Calculated properties

GaAlIn2O6 [Cm]; PBE+D3(BJ); average electron effective mass 0.21 m_e
HfO₄Sn [F4̄3m]; DFT (PBE); cell length a 8.964 angstrom
ordered Sn₀.₅Ge₀.₅Se₀.₈₇₅Te₀.₁₂₅ [Pm], neutral missing Se atom (v(Se)) (site 7 of 7), 32-atom simulation cell; rVV10; average outward displacement of the defect's nearest neighbors -0.123 angstrom; max. displacement of host atoms 0.795 angstrom
Pd [Fm-3m], (111) surface, 17.9 Å film; rSCAN; electronic density of states near the Fermi level (within about 0.2 eV) 2.003 states/eV per atom
ordered Ge₀.₂₅Sn₀.₅Si₀.₂₅O₂ [Imm2]; DFT (PBE); mean atomic volume 10.8 Å³ per atom
Al₃Cu [C2/m], (010) surface plane, 5.6 Å slab; DFT (PBEsol); average nearest-neighbour interatomic distance 2.580 angstrom; film thickness t from the outermost nuclear positions 4.267 angstrom; separation of the closest pair of atoms 2.516 angstrom
ordered Sn₀.₅Ge₀.₅O₂ [P2₁/c], (010) surface plane, 7.5 Å slab; DFT (PBE); CBM depth below vacuum 6.45 eV
ordered KTa₀.₅Nb₀.₅O₃ [P4/mmm]; DFT-LDA; cell length a 3.953 angstrom; c lattice constant 7.906 angstrom
GeSi5N8 [R-3m], C substituting for N (next to 4 Si), 1 in 16; DFT (r2SCAN); cell length a 5.523 angstrom; c lattice constant 13.72 angstrom; mean distance between the dopant and its 4 nearest neighbours 1.931 angstrom; relative variation of the volume per atom 1.164 %
Bh CoPt [P6̄m2]; revPBE; electronic density of states near the Fermi level (within about 0.2 eV) 0.956 states/eV per atom; Fermi velocity averaged over the Fermi surface 3.802 10⁵ m/s; spin polarization P close to the Fermi level -63.09 %; largest local spin magnetic moment μ_spin 1.953 Bohr magnetons; vs expt.: CoPt (CuAuI type, P4/mmm): ordered moment 1.6 μB (for Co, ordered)
TaNbC2 [P-6m2], (11-20) surface, 5.5 Å film; DFT (r2SCAN); work function 3.77 eV
zirconium ditelluride [P3̄m1], neutral native Te interstitial (Teᵢ), 27-atom simulation cell; PBE+D3(BJ); electronic density of states near the Fermi level (within about 0.4 eV) 0.464 states/eV per atom
wurtzite cadmium telluride, (112̄0) surface plane, 11.6 Å slab; PBEsol+D3(BJ); ionization potential (IP) 5.36 eV; vs expt.: CdTe (phase not stated): ionisation energy 5.78 eV (p-type, quoted as hole affinity)
BGaSb₂ [P3m1]; DFT (PBE); electronic density of states near the Fermi level (within about 0.4 eV) 0.102 states/eV per atom
CsKPdBr4 [Pmmm], neutral Pd vacancy, 28-atom cell; DFT (PBE); average outward displacement of the defect's nearest neighbors -0.074 angstrom; max. displacement of host atoms 0.337 angstrom
beta-silicon nitride, (0001) surface plane, 5.9 Å slab; PBE0@PBE; ionization potential (IP) 7.44 eV
C₄NbZr₃ [R3̄m], neutral Zr antisite on the Nb site (Zr(Nb)), 32-atom supercell, elemental reference states; DFT (PBE); E_form -0.61 eV
Ga3PSb2 [Imm2]; DFT (PBEsol) (remark: doubtful: it includes the strain energy of another functional's geometry); formation energy per atom -0.18 eV/atom
GeBiSbTe4 [R3m], sheet, 1 layer; HSE06@PBE; theoretical minimum direct band gap 0.903 eV; vs expt.: bulk GeBiSbTe4 (trigonal, R-3m): band gap 0.2 eV
Mg₂O₃Zn [C2/m], neutral missing O atom (v(O)) (site 1 of 2), 36-atom simulation cell; DFT (PBE); average outward displacement of the defect's nearest neighbors -0.047 angstrom; max. displacement of host atoms 0.423 angstrom
C54-titanium disilicide, Mo on the Ti site (Mo(Ti)), on 1 of 12 sublattice sites; optB88-vdW (remark: doubtful: it includes the strain energy of another functional's geometry); ΔE_sub 0.36 eV
In4AlP2As3 [I-4m2], (100) surface, 8.4 Å film; vdW-DF-cx; theoretical bandgap energy 1.18 eV
BCTi₂ [P2₁/m]; CHGNet 0.3.0 (machine-learned potential); mean atomic volume 10.6 Å³ per atom
CrSiTe3 [R-3], sheet, 2 layers; rev-vdW-DF2; theoretical bandgap energy 0.45 eV; vs expt.: bulk CrSiTe3 (layered rhombohedral R-3): band gap 0.4 eV (single crystal, 300 K, UV-visible absorption)
ordered GeS₀.₅Se₀.₅ [Pmc2₁], free-standing 2D crystal, 1 monolayer; rev-vdW-DF2; average nearest-neighbour interatomic distance 2.468 angstrom; thickness between the outermost atoms 2.503 angstrom; cell length a 3.830 angstrom; unit-cell edge length b 4.289 angstrom
ordered Zr₀.₇₅Ti₀.₂₅PtSi [Pm], Ni on the Pt site (Ni(Pt)) (site 4 of 4), on 1 of 8 sublattice sites; DFT (r2SCAN) (remark: doubtful: the average over energy may be far from the value at the Fermi level itself, and can even change the other way); electronic density of states near the Fermi level (within about 0.4 eV) 0.311 states/eV per atom
Ag₃Au [R3̄m], (112̄0) surface plane, 7.2 Å slab; DFT-LDA; work function 4.53 eV
rock-salt scandium mononitride [Fm3̄m]; DFT (PBE); mean atomic volume 11.5 Å³ per atom; vs expt.: volume 11.39 Å³/atom (diffraction)
NbMn2Al [Fm-3m]; PET-OMat-S (machine-learned potential); formation energy per atom -0.28 eV/atom
β-Li3PO4 [Pmn21], Mg substituting for Li (site 1 of 2), 1 in 12; DFT (r2SCAN) (remark: doubtful: it includes the strain energy of another functional's geometry); ΔE_sub 2.93 eV
IrNiSi₂ [Pmc2₁]; DFT (PBE); formation energy per atom -0.59 eV/atom
PbGeS3 [P21/c]; rev-vdW-DF2; theoretical bandgap energy 1.65 eV; vs expt.: band gap 2.4 eV (monoclinic)